Calculated properties

According to HSE06, SrLu2S2H4 in I4/mmm (+0.5% uniaxial strain along [100]) has a computed minimum direct band gap of 2.747 eV, an energy relative to the unstrained structure of 0.164 meV atom⁻¹ and a uniaxial stress (tension positive) of 0.716 GPa. According to r2SCAN, C1 Ge1 Si8 in R3m (P = 4 GPa) has a computed bandgap energy of 0.0 eV. At the PBEsol level, Ir1 Pt10 Rh1 in I4/mmm (P = 3 GPa) shows a DOS within ~0.4 eV of EF of 1.443 states/eV per atom. According to r2SCAN, Br6 Cs2 Fr1 K3 in C2/m has a crystal density of 3.529 g/cm3, a mean nearest-neighbour distance of 3.409 Å, a length of lattice vector a of 8.494 Å, a cell length b of 14.71 Å, a c of 8.653 Å and a lattice angle β of the conventional cell of 109.1 degrees. According to LDA, F in Cmce (remark: doubtful: it relaxed to a cell whose proportions differ from the given one's by over 8%) has a computed minimum direct band gap of 2.635 eV. At the HSE06+BSE level, Sr4Br7Cl in P-43m shows a RI at 589 nm (incl. excitons) of 1.989. At the PBEsol level, C4 Si3 V1 in Cm shows a V/N of 11 Å3/atom. According to PBEsol, Li2PbSnCl6 in R3 has an electron effective mass m* of 1.50 mₑ. At the r²SCAN+SOC level, La2 Pt1 Te1 in R-3m shows a DOS within ~0.2 eV of EF of 0.469 states/eV per atom and a Fermi velocity averaged over the Fermi surface of 2.519 10⁵ m/s. At the BEEF-vdW level, Ga2 Mg1 Se2 Te2 in C2 ((100) biaxial strain, ε∥ = +2%, ε⊥ = 0) shows a computed minimum direct band gap of 1.228 eV. At the r²SCAN+rVV10 level, Ge1 Se6 Sn2 in C2/m shows a lowest Γ-point phonon frequency excluding acoustic modes (imaginary reported as negative) of 41.10 cm^-1. At the r2SCAN level, NaHgPS4 in I-4 shows a V/N of 27 Å3/atom. At the PBEsol level, Ga2 Hg1 Se2 in R-3m (remark: without LO-TO splitting) shows a highest optical phonon frequency at Γ of 305 cm^-1. According to MEAM (force field), L10 VPt ((100) in-plane biaxial strain of +1.5%) has a V/N of 14 Å3/atom. As measured, unstrained VPt (P4/mmm) has a volume of 14.08 Å³/atom (diffraction). According to vdW-DF3-opt2, ordered ZnSe0.75S0.25 in P-43m has a V/N of 22 Å3/atom. At the HSE06 level, cubic CsPbF3 shows a computed bandgap energy of 3.8 eV. According to PBEsol+DMFT, CoTi in P4/mmm (on the lattice of CoMn) has a maximum long-time d-shell magnetic moment in the paramagnetic phase of 0.310 μ_B, a maximum short-time (τ = 0) d-shell moment of 1.649 μ_B and a mass enhancement m*/m of 1.422. At the WC level, Cu4 Mg1 Tl1 in F-43m shows a V/N of 14 Å3/atom. At the HISS level, F1 Ti1 in R-3m (P = 3 GPa) shows a computed bandgap energy of 0.0 eV. At the PBEsol level, Cl1 H1 I2 Rb4 in Cmmm (remark: doubtful) shows a directionally averaged hole effective mass (harmonic mean) of 4.814 mₑ. At the PET-OMat-S (machine-learned potential) level, C2 N2 Nb3 V1 in R-3m (remark: without LO-TO splitting) shows a highest optical phonon frequency at Γ of 617 cm^-1. According to PBEsol, Al1 As1 Cd1 Te1 in R3m has an electron effective mass m* of 0.06 mₑ. At the r²SCAN+D3(BJ)-ATM level, Ag1 Al1 O2 in P63/mmc shows a low-frequency dielectric constant of 10. According to r2SCAN, V4GaGe in P4/mmm (+1% biaxial strain in the (001) plane) has a DOS within ~0.2 eV of EF of 0.742 states/eV per atom, an energy relative to the unstrained structure of 2.992 meV atom⁻¹ and a direction-averaged in-plane stress σip (positive for tension) of 3.267 GPa.